Calculated properties

[SevenNet-l3i5 (machine-learned potential)] AuAgCd2Pb2 [F222] (remark: doubtful: it relaxed to a cell whose proportions differ from the given one's by over 8%): ΔEf = -0.06 eV/atom
[LDA] tetragonal HfO2, biaxially strained by +1.5% in the (001) plane: volume = 10.8 Å^3/atom [experimental value: unstrained HfO2 (P21/c): volume 11.53 Å³/atom (diffraction)]
[PBE] MgAg4Cd2Sn [No. 166], [0001] axis strained uniaxially by -0.5%: density of electronic states g(E) within roughly 0.2 eV on either side of the Fermi level = 0.270 states/eV per atom, strain energy = 0.238 meV/atom, tension-positive uniaxial stress = -0.413 GPa
[vdW-DF2] NaNbO3 [No. 161], [0001] axis strained uniaxially by +1.5%: strain energy = 1.205 meV/atom, tension-positive uniaxial stress = 2.017 GPa
[non-SCC DFTB (tight binding)] beta-cristobalite SiO2 [I-42d], +0.5% biaxial strain in the (001) plane: strain energy = 0.086 meV/atom, mean biaxial stress (tension positive) = 0.196 GPa
[PBEsol] VNiGeSi [No. 6]: density of electronic states g(E) within roughly 0.2 eV on either side of the Fermi level = 0.461 states/eV per atom
[PBE] SnPtSe4, sheet, +2.4% biaxial strain in its plane: computed minimum direct band gap = 1.200 eV
[PBEsol] Y3ReB7 [No. 63]: unit-cell edge length a = 3.501 Å, lattice constant b = 15.69 Å, lattice parameter c = 9.302 Å, ρ = 6.872 g/cm^3, average distance from each atom to its closest neighbor = 2.074 Å [experimental value: a = 3.537, b = 15.859, c = 9.396 Å (diffraction, on the paper's own axes)]
[PBEsol] KMg2Ga [No. 216] (remark: without LO-TO splitting): ω_max(Γ) = 192 1/cm
[PET-MAD-S 1.6 (machine-learned potential)] ordered In0.4Ga0.6Sb [No. 160]: incompressibility = 45 GPa
[SevenNet-0 (machine-learned potential)] CdMn3Te4 [P-3m1] (remark: not the ground state): Hill shear modulus = 7.78 GPa, Hill-averaged Young's modulus = 21.73 GPa, single-crystal elastic constant C11 = 62.74 GPa, single-crystal elastic constant C12 = 26.83 GPa, single-crystal elastic constant C13 = 24.72 GPa, single-crystal elastic constant C33 = 41.98 GPa
[PBEsol] α-V2O5: unit-cell edge length a = 3.543 Å, lattice constant b = 11.59 Å, lattice parameter c = 4.260 Å, ρ = 3.453 g/cm^3, average distance from each atom to its closest neighbor = 1.696 Å [experimental value: a = 11.512, b = 4.371, c = 3.564 Å (alpha, orthorhombic layered, Pmnm setting, X-ray diffraction, on the paper's own axes), density 3.357 g/cm³]
[PBE] CsInOS [Pmm2]: unit-cell edge length a = 3.661 Å, lattice constant b = 4.146 Å, lattice parameter c = 7.341 Å, ρ = 4.409 g/cm^3, average distance from each atom to its closest neighbor = 2.415 Å
[rev-vdW-DF2] PbSnO2Se [No. 107], at p = 9 GPa: density of electronic states g(E) within roughly 0.2 eV on either side of the Fermi level = 0.300 states/eV per atom
[MACE-MPA-0 (machine-learned potential)] Hf3Nb2Cr3N8 [No. 6]: lowest optical-branch frequency at the BZ center (negative for an imaginary mode) = 70.29 1/cm
[PBE] Pb2CdSeTe2 [No. 164] (remark: without LO-TO splitting): ω_max(Γ) = 129 1/cm